First-principles data

Compound; Space group; System; Theory; Remark; Theoretical bandgap energy [eV]; measured
monoclinic ordered Hf0.6Zr0.4SSe; Cm, no. 8; nanosheet, number of layers: 1; HSE06+D3(BJ); -; 1.45; -
Fe6Co5Ni; -; slab cut parallel to the (10-10) plane, slab thickness ca. 10 Å, Miller indices {211} referred to the underlying cubic lattice; BEEF-vdW; -; 0.00; -
(100)-oriented monoclinic Bi2O2Se surface; C2/c, no. 15; 8.3 Å thick layer; HSE06 hybrid DFT; -; 2.51; -
NiAgBi2; P-3m1; -; DFT (PBEsol); -; 0.00; -
trigonal ordered Hg0.5Zn0.5Se0.25Te0.75; P3m1, no. 156; -; HSE06 hybrid DFT; -; 0.32; -
ZrTa5NiGe2; Amm2; -; r2SCAN meta-GGA; -; 0.00; -
(10-10)-oriented hexagonal ZrCoC surface; P-62m, no. 189; 20.6 Å thick layer; r2SCAN meta-GGA; -; 0.00; -
Ir12CoRu2; I4/m; -; PBEsol+DMFT; -; 0.00; -
Ba2BiNbO6; C2/m; (010) surface, 6.0 Å film; HISS; -; 4.82; Ba2BiNbO6 (double perovskite, R-3): band gap 2.8 eV (film, 300 K, UV-vis-NIR absorption)
monoclinic Hf4Mo3; C2/m, no. 12; -; HSE06 hybrid DFT; -; 0.00; -
(110)-oriented cubic CrFeSi surface; F-43m, no. 216; 16.8 Å thick layer; DFT (PBEsol); -; 0.00; -
(11-20)-oriented rhombohedral KTlCl2 surface; R3m, no. 160; 10.8 Å thick layer; HSE06 hybrid DFT; -; 4.76; -
ZrAg4; I4/m; (110) surface, 13.9 Å film; DFT (PBEsol); -; 0.00; -
orthorhombic ZrIr; Cmcm, no. 63; -; HSE06 hybrid DFT; -; 0.00; -
(010)-oriented orthorhombic Mg3IrCu surface; Cmcm, no. 63; 16.4 Å thick layer; HSE06 hybrid DFT; -; 0.00; -
RhCo; I41/amd; (110) surface, 10.2 Å film; r2SCAN meta-GGA; -; 0.00; -
orthorhombic VGaO3; Cmcm, no. 63; -; PBEsol+DMFT; not the ground state; 1.77; -
(110)-oriented cubic SrTl surface; Pm-3m, no. 221; 17.0 Å thick layer; HSE06 hybrid DFT; -; 0.00; -
monoclinic RbAg3Te2; C2/m, no. 12; -; SCAN+rVV10; -; 1.61; -
(110)-oriented tetragonal MgCo3Al2 surface; P4/mmm, no. 123; 6.1 Å thick layer; PBEsol+DMFT; -; 0.00; -
(010)-oriented triclinic Sc5SeS5 surface; P-1, no. 2; 10.9 Å thick layer; HSE12s; -; 0.00; -
trigonal CeAl2Ge2; P-3m1, no. 164; -; HSE12s; -; 0.00; -
(010)-oriented monoclinic K2HgTe2 surface; C2/m, no. 12; 10.6 Å thick layer; r2SCAN meta-GGA; -; 2.10; -
trigonal BaTlAs; P3m1, no. 156; -; HISS+SOC; -; 1.14; -
monoclinic ordered Sn0.25Ge0.75Se0.375S0.125Te0.5; Pm, no. 6; -; evGW0@r²SCAN; doubtful: the k-points may have missed a band edge, or a crossing of bands; 0.33; -
(100)-oriented orthorhombic LuPtAl surface; Pnma, no. 62; 10.0 Å thick layer; r2SCAN meta-GGA; -; 0.00; -
Hf2TiN2; C2/m; (001) surface, 11.3 Å film; DFT (PBEsol); -; 0.00; -
VIr2Te3Se3; Cm; -; HSE06 hybrid DFT; -; 0.00; -
(100)-oriented tetragonal ordered Ga0.8Al0.2Sb surface; I-4m2, no. 119; 4.3 Å thick layer; r2SCAN meta-GGA; -; 1.20; Ga0.8Al0.2Sb (alloy, F-43m): band gap 0.94 eV (300 K, cast ingot, p-type 8.6e17 to 2.8e18 cm-3, optical)
(010)-oriented monoclinic KNaZnO2 surface; C2/c, no. 15; 9.6 Å thick layer; HSE06 hybrid DFT; -; 2.42; -
(110)-oriented cubic ScPdAuZn surface; F-43m, no. 216; 9.0 Å thick layer; HSE06 hybrid DFT; -; 0.00; -
hexagonal ordered BaZnSi0.5Sn0.5; P-6m2, no. 187; -; HISS; -; 0.00; -